Benchmark for RbEuAsS3 (P21/c)

### Volume
| source | value | notes |
|---|---|---|
| r2SCAN+rVV10 | 26.17 Å³/atom | calculated |
| lab | 26.42 Å³/atom | 100 K, diffraction |

### Band gap
| source | value | notes |
|---|---|---|
| r2SCAN+rVV10 | 0.46 eV | calculated |
| DFT-HSE06 | 2.06 eV | calculated |
| lab | 2.0 eV | - |